Computed values

In experiments on FeOCl (Pmmn), the volume is 16.47 Å³/atom (diffraction). BEEF-vdW predicts that FeOCl in Pmmn has a mean atomic volume of 17.5 Å³ per atom. Experimentally, Mn5Si3 (P63/mcm) has a volume of 12.44 Å³/atom (diffraction). r2SCAN meta-GGA predicts that hexagonal Mn₅Si₃ in P6₃/mcm, hexagonal has a mean atomic volume of 12.7 Å³ per atom. HSE06, corrected for spin-orbit coupling gives scheelite-type NaIO₄ in I4₁/a, tetragonal a calculated bandgap of 4.11 eV. As measured, Cr3Ga (Pm-3n) has a = 4.652 Å. r2SCAN meta-GGA predicts that A15 Cr₃Ga in Pm3̄n, cubic has a cell length a of 4.864 angstrom. HSE06+D3 gives HgIn2S4 in Fd-3m a formation energy from the elements of -0.64 eV per atom. revPBE gives Ba₈Sn₄S₁₅ in Pca2₁, orthorhombic a cell length a of 29.393 angstrom, a unit-cell parameter b of 8.871 angstrom and a c lattice constant of 25.902 angstrom. vdW-DF3-opt2 predicts that Ru2VSi in Fm-3m has a formation energy from the elements of -0.54 eV per atom. RPBE gives brownmillerite-type Ca₂Fe₂O₅ a bulk modulus K of 109 GPa. r2SCANh gives γ-LiAlO₂ a calculated bandgap of 6.42 eV. Measurements on CrPt3 (Pm-3m) find an ordered moment of 2.22 μB (for Cr, 300 K, ordered alloy) and an ordered moment of 0.27 μB (Cu3Au (L1_2) type, for Pt, 298 K, antiparallel to Cr moment, neutron diffraction). vdW-DF-cx gives L12 CrPt₃ a spin moment of chromium of 2.68 μB and a spin moment of platinum of 0.04 μB. HSE06+D3 gives rhombohedral Sb₂Te₃ a calculated minimum direct band gap of 0.20 eV. Experiment gives FeCO3 (R-3c) an ordered moment of 5 μB (calcite type, for Fe, neutron diffraction). PBE+U gives siderite (FeCO₃) a spin moment of iron of 3.48 μB. Experiment gives AlN (F-43m) a = 4.38 Å (zincblende, metastable polytype). HSE06 hybrid DFT gives AlN in F4̄3m, cubic a cell length a of 4.365 angstrom. As measured, Sc2O3 (Ia-3) has a volume of 11.89 Å³/atom (296 K, diffraction). SCAN gives cubic Sc2O3 in Ia-3 a mean atomic volume of 11.8 Å³ per atom. Experiment gives ZrSe2 (P-3m1) a band gap of 1.2 eV. HSE06 hybrid DFT gives 1T-ZrSe₂ in P3̄m1, trigonal (structure from r2SCAN with the rVV10 vdW correction) a calculated bandgap of 0.97 eV. Experimentally, MnMoO4 (C2/m) has a = 10.469, b = 9.516, c = 7.143 Å (single crystal, single-crystal X-ray diffraction, on the paper's own axes). PBE+U gives α-MnMoO₄ a cell length a of 10.680 angstrom, a unit-cell parameter b of 9.712 angstrom, a c lattice constant of 7.256 angstrom and a β angle of 105.63 °. r2SCAN+D4 predicts that B2 YIr in Pm3̄m, cubic (remark: in its own antiferromagnetic order) has a net magnetic moment μ of 0.00 μB per atom. In the lab, Cr5B3 (I4/mcm) shows a volume of 9.91 Å³/atom (diffraction). vdW-DF-cx predicts that Cr₅B₃ in I4/mcm, tetragonal has a mean atomic volume of 9.0 Å³ per atom. B3LYP, Reuss's bound, as under hydrostatic pressure gives tetragonal TbPO₄ a bulk modulus K of 135 GPa. Measurements on BiOCl (P4/nmm) find a = 3.883, c = 7.347 Å (tetragonal). vdW-DF3-opt2 predicts that tetragonal BiOCl in P4/nmm, tetragonal has a cell length a of 3.910 angstrom and a c lattice constant of 7.346 angstrom. When CoCO3 (R-3c) is measured, a = 4.658, c = 14.958 Å (calcite type (cobalticalcite), 299 K, X-ray diffraction). PBE+U predicts that CoCO₃ in R3̄c, rhombohedral has a cell length a of 4.722 angstrom and a c lattice constant of 15.143 angstrom. Experiment gives CdIn2S4 (Fd-3m) a = 10.797 Å (spinel). optB86b-vdW gives cubic CdIn₂S₄ a cell length a of 10.926 angstrom. Measurements on TaPd3 (I4/mmm) find a volume of 15.01 Å³/atom (diffraction). HSEsol gives D022 TaPd3 in I4/mmm a mean atomic volume of 14.7 Å³ per atom. BEEF-vdW predicts that α-BiB₃O₆ in C2, monoclinic has a c33 of 116 GPa, a c44 of 13.2 GPa and a c66 of 66.6 GPa. When Nb3Br8 (R-3m) is measured, a = 7.08, c = 38.975 Å (β). BEEF-vdW gives β-Nb₃Br₈ a cell length a of 7.209 angstrom and a c lattice constant of 41.463 angstrom. When NaClO3 (P213) is measured, the C44 is 11.8 GPa (cubic, single crystal). DFT-LDA predicts that NaClO3 in P213 has a c33 of 70.4 GPa, a c44 of 14.6 GPa and a c66 of 14.6 GPa. PBE+D3 gives Cs2CuCl4 in Pnma an isotropic shear modulus of 3.75 GPa, an aggregate Young's modulus of 10.3 GPa, a ν (polycrystalline) of 0.372, a c11 of 22.0 GPa, a c12 of 6.4 GPa and a c13 of 11.1 GPa. DFT (PBEsol) predicts that thenardite-type Cd₂SiO₄ has a c33 of 276 GPa, a c44 of 22.4 GPa and a c66 of 39.2 GPa. Experimentally, Ru2MnSi (Fm-3m) has a = 5.887 Å (powder). r2SCAN+D4 predicts that full-Heusler Ru₂MnSi has a cell length a of 5.869 angstrom. PET-OMat (a learned potential that was trained on PBE), at its own relaxed structure and not DFT's gives Rh₂Si in Pnma, orthorhombic a mean atomic volume of 13.4 Å³ per atom. Measurements on Mn2VGa (Fm-3m) find a saturation moment per atom of 0.415 μB (L2_1). RPBE predicts that full-Heusler Mn₂VGa has a net magnetic moment μ of 0.50 μB per atom. HSE06 hybrid DFT gives La4FeSb2Se10 in Pbcm (remark: in its own antiferromagnetic order) a net magnetic moment μ of 0.00 μB per atom.